Within DFT-HSE06, the hexagonal Co₅Fe (101̄0) surface (space group P6̄2m) (14.8 Å slab) is found to have a computed bandgap of 0.00 eV.

the orthorhombic SnNiCuAg (010) surface (space group Ama2) (4.5 Å slab) was studied in DFT-HSE06, where its computed bandgap equals 0.00 eV.

Within rMS-RPBEl, tetragonal Ru₃VSi₂ (space group P4/mmm) is found to have a computed bandgap of 0.00 eV.

Within DFT-HSE06, the trigonal Ti₂HfSiC₄ (112̄0) surface (space group P3m1) (6.7 Å slab) is found to have a computed bandgap of 1.54 eV.

the rhombohedral NbZr₂HfN₄ (112̄0) surface (space group R3m) (7.9 Å slab) was studied in HSE03, where its computed bandgap equals 0.00 eV.

ilmenite-type zinc metastannate was studied in DFT-r2SCAN, where its computed bandgap equals 2.16 eV. In the lab, it shows a band gap of 3.7 eV (powder, optical absorption).

triclinic V₂BiGaO₈ (space group P1̄) was studied in DFT-HSE06, where its computed bandgap equals 3.08 eV.

Within DFT-r2SCAN, the hexagonal Sn₂Al₃PtCa₃ (101̄0) surface (space group P6̄2m) (6.3 Å slab) is found to have a computed bandgap of 0.00 eV.

Ca2LaIr (space group Pnma) was studied in DFT-HSE06, where its computed bandgap equals 0.00 eV.

Within DFT-r2SCAN, Pb2AlBiO6 (space group Fm-3m) (remark: doubtful: two programs disagree under PBEsol) is found to have a computed bandgap of 0.60 eV.

Within DFT-HSE06, triclinic ordered Rb₂Al₀.₅InGa₀.₅As₂O (space group P1) is found to have a computed bandgap of 1.82 eV.

Within r²SCAN+D3(BJ), HfZrS2Te2 (space group Cm) (remark: doubtful: the gap is so narrow that the bands may be crossed or inverted) is found to have a computed bandgap of 0.03 eV.

Within DFT-HSE06, a (110) thin film of SnPd (about 10 Å thick, with germanium in place of the outermost tin) is found to have a computed bandgap of 0.00 eV.

GaSF (space group P3m1) was studied in HISS, where its computed bandgap equals 5.18 eV.

Within HSE12, the orthorhombic Zn₅Pd₆Hf (010) surface (space group Cmmm) (6.0 Å slab) is found to have a computed bandgap of 0.00 eV.

the tetragonal RhMoZr₆ (100) surface (space group I4/mmm) (11.6 Å slab) was studied in BEEF-vdW, where its computed bandgap equals 0.00 eV.

the monoclinic Zn₂CdRb₂S₄ (010) surface (space group C2/m) (7.7 Å slab) was studied in DFT-HSE06, where its computed bandgap equals 2.61 eV.

BiSbTe3 (space group R3m) was studied in DFT-HSE06, where its computed bandgap equals 0.58 eV.

A two-dimensional structure of monoclinic WTaS₃Se (space group Cm) (number of layers: 3) was studied in HSEsol, where its computed bandgap equals 0.00 eV.

Within DFT-HSE06, CdSbTe2Cl (space group C2/m) is found to have a computed bandgap of 1.41 eV.

tetragonal Pd₂Cr₃ (space group I4/mmm) was studied in DFT-HSE06, where its computed bandgap equals 0.00 eV.

Within DFT-HSE06, the orthorhombic TaCa₃N₃ (001) surface (space group Cmcm) (5.1 Å slab) is found to have a computed bandgap of 1.63 eV.

Within DFT-PBEsol, the (100) surface of ZrCuSiP (space group P4/nmm) (7.1 Å film) is found to have a computed bandgap of 0.00 eV.

Within DFT-r2SCAN, a (101̄0) thin film of Al₆Ga₂Fe (~12 Å thick, indexed on the ordered crystal's axes, outermost Al replaced by Tl) is found to have a computed bandgap of 0.00 eV.